Formula, Symmetry, Case, Theory, Remark, Result, experiment
PtSe2, C2/m, -, HSE06+D3, -, a-axis length 6.402 Å; cell length b 3.697 Å; c-axis length 11.20 Å; mass density 9.012 g/cm3; mean distance to the closest neighbouring atom 2.494 Å; average nearest-neighbor distance around Se (CN = 3) 2.495 Å, PtSe2 (P-3m1): density 9.53 g/cm³
BFN, Fm-3m, -, r2SCAN meta-GGA, not the ground state, a-axis length 8.116 Å, -
La2Pt3PdSn2, P3m1, -, r2SCAN meta-GGA, -, a-axis length 4.615 Å; c-axis length 9.615 Å; mass density 11.30 g/cm3; mean distance to the closest neighbouring atom 2.850 Å; shortest interatomic distance d_min 2.740 Å, -
MgPt6Bi, P4/mmm, -, r2SCAN meta-GGA, -, a-axis length 4.010 Å; c-axis length 8.123 Å, -
Hf3Te2, I4/mmm, "substitutional K impurity at the Hf site (K_Hf) (13-fold site), 1 of 15 replaced", r2SCAN+rVV10, -, a-axis length 3.760 Å; c-axis length 18.24 Å; mean dopant-site bond length (CN = 13) 3.476 Å; relative change in mean atomic volume 4.228 %, -
Ti2AlC MAX phase, P63/mmc, "substitutional Cr impurity at the Ti site (Cr_Ti), 1 of 16 replaced", r2SCAN meta-GGA, -, a-axis length 3.041 Å; c-axis length 13.62 Å; mean dopant-site bond length (CN = 3) 1.998 Å; relative change in mean atomic volume -1.668 %, -
rhombohedral BTO, R3m, "substitutional Pb impurity at the Ti site (Pb_Ti), 1 of 7 replaced", r2SCAN meta-GGA, -, a-axis length 5.730 Å; c-axis length 7.040 Å; mean dopant-site bond length (CN = 3) 2.136 Å; relative change in mean atomic volume 2.707 %, -
Ta3CrC4, P4/mmm, "substitutional Fe impurity at the Cr site (Fe_Cr), 1 of 4 replaced", DFT (PBEsol), -, a-axis length 3.108 Å; c-axis length 8.693 Å; mean dopant-site bond length (CN = 6) 2.174 Å; relative change in mean atomic volume -0.022 %, -
Pt2B, P63/mmc, "substitutional Co impurity at the Pt site (Co_Pt), 1 of 16 replaced", r2SCAN meta-GGA, -, a-axis length 2.921 Å; c-axis length 10.26 Å; mean dopant-site bond length (CN = 3) 2.184 Å; relative change in mean atomic volume -1.219 %, -
calcium pyrotantalate, C2/m, "substitutional Zr impurity at the Ta site (Zr_Ta), 1 of 6 replaced", HSE06 hybrid DFT, -, a-axis length 6.733 Å; cell length b 9.741 Å; c-axis length 5.570 Å; mean dopant-site bond length (CN = 4) 1.981 Å; relative change in mean atomic volume 1.363 %, -
Sr2Cu3O5, Cmmm, -, r2SCAN meta-GGA, -, a-axis length 3.915 Å; cell length b 19.33 Å; c-axis length 3.473 Å, "a = 3.929 Å (290 K, powder X-ray diffraction, on the paper's own axes)"
BaNi2Ge, R-3m, -, r2SCAN meta-GGA, -, a-axis length 4.129 Å; c-axis length 16.63 Å, -
MgIrZn2, I-4m2, "substitutional Ag impurity at the Mg site (Ag_Mg), 1 of 9 replaced", r2SCAN meta-GGA, -, a-axis length 3.767 Å; c-axis length 8.151 Å; mean dopant-site bond length (CN = 12) 2.748 Å; relative change in mean atomic volume 0.202 %, -
Ta3W3Mo, Cm, -, r2SCAN meta-GGA, -, a-axis length 4.599 Å; cell length b 3.207 Å; c-axis length 15.96 Å, -
K2CaMgAs2, P-4m2, "substitutional Si impurity at the As site (Si_As), 1 of 8 replaced", r2SCAN meta-GGA, -, a-axis length 4.802 Å; c-axis length 7.820 Å; mean dopant-site bond length (CN = 4) 2.882 Å; relative change in mean atomic volume 0.724 %, -
stannite Cu2ZnSiTe4, I-42m, "substitutional Cd impurity at the Si site (Cd_Si), 1 of 4 replaced", r2SCAN meta-GGA, -, a-axis length 5.957 Å; c-axis length 12.16 Å; mean dopant-site bond length (CN = 4) 2.766 Å; relative change in mean atomic volume 1.425 %, -